{"compound": "HfSSe", "space_group": "P-3m1", "system": "I atom occupying a S lattice site (I_{S}), 1 out of 8", "method": "PBE", "calculated widest gap near the Fermi level [eV]": 0.621, "calculated gap between filled and empty levels [eV]": 0.000}
{"compound": "ordered GeS0.25Se0.75", "space_group": "Pm", "system": "neutral Se on the Ge site (Se_{Ge}) (site 3 of 4), 32-site supercell", "method": "HSE06@PBE", "calculated widest gap near the Fermi level [eV]": 1.034, "calculated gap between filled and empty levels [eV]": 1.034, "measured": "GeS0.25Se0.75 (alloy, Pnma): band gap = 1.27 eV (nanostructure, diffuse reflectance)"}
{"compound": "ordered W0.75Mo0.25Se2", "space_group": "Pmm2", "system": "S atom occupying a Se lattice site (S_{Se}) (site 3 of 4), 1 out of 16", "method": "PBE+D3(BJ)", "calculated widest gap near the Fermi level [eV]": 0.804, "calculated gap between filled and empty levels [eV]": 0.804}
{"compound": "ordered Hf0.75Zr0.25O2", "space_group": "I-42m", "system": "neutral vacancy on the O sublattice (V_{O}) (next to 2 Hf), 24-site supercell", "method": "r2SCAN", "calculated widest gap near the Fermi level [eV]": 2.709, "calculated gap between filled and empty levels [eV]": 1.432}
{"compound": "Ge3Si3N8", "space_group": "Pm", "method": "WC", "calculated widest gap near the Fermi level [eV]": 3.417, "calculated gap between filled and empty levels [eV]": 3.417}
{"compound": "GaF3", "space_group": "R-3c", "system": "Co substituting for Ga, 1 in 8", "method": "HSE06", "remark": "doubtful", "calculated widest gap near the Fermi level [eV]": 2.638, "measured": "undoped GaF3 (rhombohedral, R-3c): band gap = 9.6 eV"}
{"compound": "GeO4Ti", "space_group": "Cmmm", "system": "neutral vacancy on the O sublattice (V_{O}) (next to 2 Ge and 1 Ti), 24-site supercell", "method": "PBEsol+U", "calculated widest gap near the Fermi level [eV]": 0.473, "calculated gap between filled and empty levels [eV]": 0.473}
{"compound": "MgO3Zn2", "space_group": "P31m", "method": "PBE", "calculated widest gap near the Fermi level [eV]": 1.563, "calculated gap between filled and empty levels [eV]": 1.563, "measured": "MgO3Zn2 (alloy, P63mc): band gap = 3.99 eV (film, optical transmission)"}
{"compound": "rhombohedral barium metatitanate", "space_group": "R3m", "system": "neutral O self-interstitial (O_{i}), 35-site supercell", "method": "r2SCAN", "calculated widest gap near the Fermi level [eV]": 2.652, "calculated gap between filled and empty levels [eV]": 2.652, "measured": "undoped BaTiO3 (tetragonal, P4mm): band gap = 3.3 eV"}
{"compound": "GeN4Si2", "space_group": "P1", "method": "PBE+D3(BJ)", "calculated widest gap near the Fermi level [eV]": 3.807, "calculated gap between filled and empty levels [eV]": 3.807}
{"compound": "MgZnRh4O8", "space_group": "F-43m", "system": "neutral Mg-on-Rh antisite, 28-atom cell", "method": "PBEsol", "calculated widest gap near the Fermi level [eV]": 0.727, "calculated gap between filled and empty levels [eV]": 0.000}
{"compound": "ordered Sn0.2Si0.8C", "space_group": "P3m1", "method": "optB88-vdW", "calculated widest gap near the Fermi level [eV]": 0.881, "calculated gap between filled and empty levels [eV]": 0.881}
{"compound": "Sb2Se2Te", "space_group": "R3m", "system": "at a (0001) biaxial strain of +2%", "method": "r2SCAN+rVV10", "remark": "doubtful", "calculated widest gap near the Fermi level [eV]": 0.264, "calculated gap between filled and empty levels [eV]": 0.264}
{"compound": "rock-salt thallium monobromide", "method": "PBEsol", "calculated widest gap near the Fermi level [eV]": 1.825, "calculated gap between filled and empty levels [eV]": 1.825, "measured": "TlBr (Pm-3m): band gap = 2.68 eV"}
{"compound": "wurtzite aluminium arsenide", "space_group": "P63mc", "system": "Se atom occupying an As lattice site (Se_{As}), 1 out of 18", "method": "PBE+D3(BJ)", "calculated widest gap near the Fermi level [eV]": 1.477, "calculated gap between filled and empty levels [eV]": 0.000, "measured": "undoped AlAs (zincblende, F-43m): band gap = 2.13 eV (300 K, indirect)"}
{"compound": "ordered Ge0.25Si0.75O2", "space_group": "Immm", "system": "Ga atom occupying a Si lattice site (Ga_{Si}) (site 1 of 2), 1 out of 9", "method": "PBE+D3(BJ)", "calculated widest gap near the Fermi level [eV]": 3.863, "calculated gap between filled and empty levels [eV]": 0.000}
{"compound": "beta-Y2Si2O7", "space_group": "C2/m", "method": "vdW-DF-C09", "calculated widest gap near the Fermi level [eV]": 4.849, "calculated gap between filled and empty levels [eV]": 4.849}
{"compound": "NbO5Ta", "space_group": "Pmc21", "system": "N atom occupying an O lattice site (N_{O}) (site 1 of 5), doped with 5% nitrogen", "method": "BLYP", "calculated widest gap near the Fermi level [eV]": 1.251, "calculated gap between filled and empty levels [eV]": 1.021}
{"compound": "NaCl-type strontium monoselenide", "system": "neutral vacancy on the Sr sublattice (V_{Sr}), 32-site supercell", "method": "PBE", "remark": "doubtful: the moment doesn't fit the electron count, so bands are partly filled on this k-mesh", "calculated widest gap near the Fermi level [eV]": 2.366, "calculated gap between filled and empty levels [eV]": 0.000, "measured": "undoped SrSe (NaCl structure, Fm-3m): band gap = 3.81 eV (2 K, indirect, X-Gamma)"}
{"compound": "Ga3Al4P7", "space_group": "R3m", "method": "HSE06", "calculated widest gap near the Fermi level [eV]": 2.244, "calculated gap between filled and empty levels [eV]": 2.244}
{"compound": "Be5CdO6", "space_group": "Cm", "method": "HSE06+D3(BJ)-ATM", "calculated widest gap near the Fermi level [eV]": 4.183, "calculated gap between filled and empty levels [eV]": 4.183}
{"compound": "AlB2GaN4", "space_group": "Amm2", "system": "neutral vacancy on the N sublattice (V_{N}) (next to 2 B), 32-site supercell", "method": "LDA", "calculated widest gap near the Fermi level [eV]": 2.060, "calculated gap between filled and empty levels [eV]": 0.000}
{"compound": "beta-bismuth(I) iodide", "system": "As atom occupying a Bi lattice site (As_{Bi}) (3-fold site), 1 out of 12", "method": "r2SCAN+D3(BJ)", "calculated widest gap near the Fermi level [eV]": 0.988, "calculated gap between filled and empty levels [eV]": 0.988, "measured": "BiI (C2/m): band gap = 0.14 eV (ARPES on cleaved)"}
{"compound": "AlGaIn2O6", "space_group": "R3", "system": "Ge atom occupying an Al lattice site (Ge_{Al}), 1 out of 4", "method": "PBE+D3(BJ)", "calculated widest gap near the Fermi level [eV]": 1.835, "calculated gap between filled and empty levels [eV]": 0.000}